PBEsol gives monoclinic intermetallic La<sub>2</sub>Zn<sub>2</sub>AlGa (Cm, No. 8) a longitudinal speed of sound in a polycrystal of 4.271 km/s, a transverse speed of sound in a polycrystal of 2.562 km/s and an elastic Debye temperature of 301.9 K. LDA predicts that orthorhombic In<sub>5</sub>P<sub>4</sub>As (Imm2, No. 44) (remark: doubtful: the gap is so narrow that the bands may be inverted) has a hole mass (harmonic mean over directions) of 0.069 m_e. r2SCAN gives monoclinic Sc<sub>2</sub>CuAgSe<sub>4</sub> (scandium copper silver selenide) (Cm, No. 8) a shortest distance from Se to its first shell of neighbours of 2.463 Å and a longest distance from Se to its first shell of neighbours of 2.815 Å. PBEsol gives InAl3Ga3P4Sb3 (Cm) (-3% biaxial strain in the (001) plane) a volume of 23 Å³/atom. r2SCAN+rVV10 gives L12 Ni3Co (Pm-3m) (+1.6% biaxial strain in the (001) plane) (remark: doubtful: the cells may be in different spin or electronic states, so their differences needn't come from the stated change) a density of states within about 0.2 eV of the Fermi level of 1.114 states/eV per atom, a mean Fermi velocity of 2.779 10⁵ m/s, a spin polarisation near the Fermi level of -76.36 %, a largest spin moment on one atom of 2.042 μB, an energy relative to the unstrained cell of 0.554 meV/atom and a mean in-plane stress, positive in tension of 0.568 GPa. Experimentally, unstrained Ni3Co (alloy, Fm-3m) has an ordered moment of 1.9 μB (for Co, neutron diffuse scattering). PBEsol predicts that monoclinic SrPb<sub>5</sub>Te<sub>6</sub> (strontium lead telluride) (C2/m, No. 12) has a lowest optical phonon at the zone centre (negative if imaginary) of 34.57 cm⁻¹. PET-OMAD-S (machine-learned potential) gives hexagonal Mo<sub>2</sub>BP (P6<sub>3</sub>/mmc, No. 194) a formation energy of -0.5 eV/atom. PET-MAD-S 1.6 (machine-learned potential) predicts that hexagonal LuAlCO (P6<sub>3</sub>mc, No. 186) has a shear modulus (Hill average) of 112.0 GPa, a Young's modulus (Hill average) of 273.0 GPa, an elastic constant C11 of 302.1 GPa, an elastic constant C12 of 62.10 GPa, an elastic constant C13 of 108.5 GPa and an elastic constant C33 of 301.6 GPa. PBEsol gives monoclinic BaCa<sub>2</sub>I<sub>5</sub>Br (Cm, No. 8) a mean electronic relative permittivity of 3.687 and a long-wavelength refractive index (mean over directions) of 1.920. PBEsol predicts that tetragonal Bi<sub>3</sub>O<sub>4</sub>I (P4/mmm, No. 123) (remark: without LO-TO splitting) has a highest zone-center phonon frequency of 479 cm-1. rMS-RPBEl predicts that cubic ScAgCuSi (scandium silver copper silicide) (F-43m, No. 216) (lattice parameters set to ScAgCuAl values) has a density of states within about 0.2 eV of the Fermi level of 0.331 states/eV per atom and a mean Fermi velocity of 7.522 10⁵ m/s. HSE06 gives tetragonal LaAgO (lanthanum silver oxide) (P4/nmm, No. 129) a volume of 22 Å³/atom. rVV10 gives β-gallium(II) sulfide (+1.12% [1-100]/[11-20] shear strain) an energy relative to the unstrained cell of 0.339 meV/atom and a shear stress of 0.436 GPa. r2SCAN predicts that RbLaIn2Cl6 (R3) (+1.6% biaxial strain in the (10-10) plane) has an energy relative to the unstrained cell of 0.174 meV/atom and a mean in-plane stress, positive in tension of 0.051 GPa. PET-OMAD-S+D3(BJ) (machine-learned potential) gives 4H-tin disulfide (P6<sub>3</sub>mc, No. 186) (+5.4% [0001]/[1-100] shear strain) (remark: doubtful: it relaxed to a cell whose proportions differ from the given one's by over 8%) a lowest optical phonon at the zone centre (negative if imaginary) of 29.07 cm⁻¹. LDA predicts that Mg3CdTe2S2 (Cmm2) has a volume of 27 Å³/atom.